Computed values

antifluorite dilithium telluride (at 2 GPa) was studied in PBEsol, where its lattice constant a equals 6.311 Å, its density equals 3.739 g/cm³, its mean distance to the nearest neighbour equals 2.733 Å, its shortest distance from Li to its first shell of neighbours equals 2.733 Å, its longest distance from Li to its first shell of neighbours equals 2.733 Å and its change in volume equals -6.223 %. Measurements on Li2Te (cF12, Fm-3m) at ambient pressure find a = 6.51 Å. Measurements on Li2Te (fluorite, Fm-3m) at ambient pressure find a density of 3.39 g/cm³ (X-ray).
Within PBEsol, InGaSeTe (Fmmm) (-0.75% uniaxial strain along [010]) is found to have a lattice constant a of 6.521 Å, a lattice constant b of 11.25 Å, a lattice constant c of 11.62 Å, a density of 6.090 g/cm³, a mean distance to the nearest neighbour of 2.701 Å and a shortest distance from Ga to its first shell of neighbours of 2.450 Å.
Within PBE, orthorhombic LiBiTi₂O₆ (Pmm2) is found to have a lattice constant a of 3.720 Å, a lattice constant b of 7.588 Å, a lattice constant c of 4.876 Å, a density of 4.919 g/cm³, a mean distance to the nearest neighbour of 1.918 Å and a shortest distance from Li to its first shell of neighbours of 1.985 Å.
orthorhombic PbSn (F222) was studied in PBEsol, where its lattice constant a equals 3.204 Å, its lattice constant b equals 8.448 Å, its lattice constant c equals 42.98 Å, its density equals 9.302 g/cm³, its mean distance to the nearest neighbour equals 3.092 Å and its shortest distance from Pb to another atom equals 3.099 Å.
NbP (I41md) was studied in LDA, where its lattice constant a equals 3.303 Å, its lattice constant c equals 11.23 Å, its density equals 6.716 g/cm³ and its mean distance to the nearest neighbour equals 2.506 Å. As measured, it has a = 3.332 Å and a density of 6.5 g/cm³ (tetragonal, 298 K).
Within PBE+U, tetragonal GdTi₄Cu₈ (I4/mmm) is found to have a lattice constant a of 8.787 Å and a lattice constant c of 5.049 Å.
tetragonal GePb₃ (P4̄m2) (at 2 GPa) was studied in PBE, where its lattice constant a equals 4.656 Å, its lattice constant c equals 6.705 Å, its density equals 7.933 g/cm³, its mean distance to the nearest neighbour equals 2.825 Å, its shortest distance from Ge to its first shell of neighbours equals 2.778 Å and its longest distance from Ge to its first shell of neighbours equals 2.778 Å.
cubic ZnPb₃ (Fm3̄m) was studied in PBE, where its lattice constant a equals 7.717 Å, its density equals 9.928 g/cm³, its mean distance to the nearest neighbour equals 3.342 Å and its shortest distance from Pb to another atom equals 3.342 Å.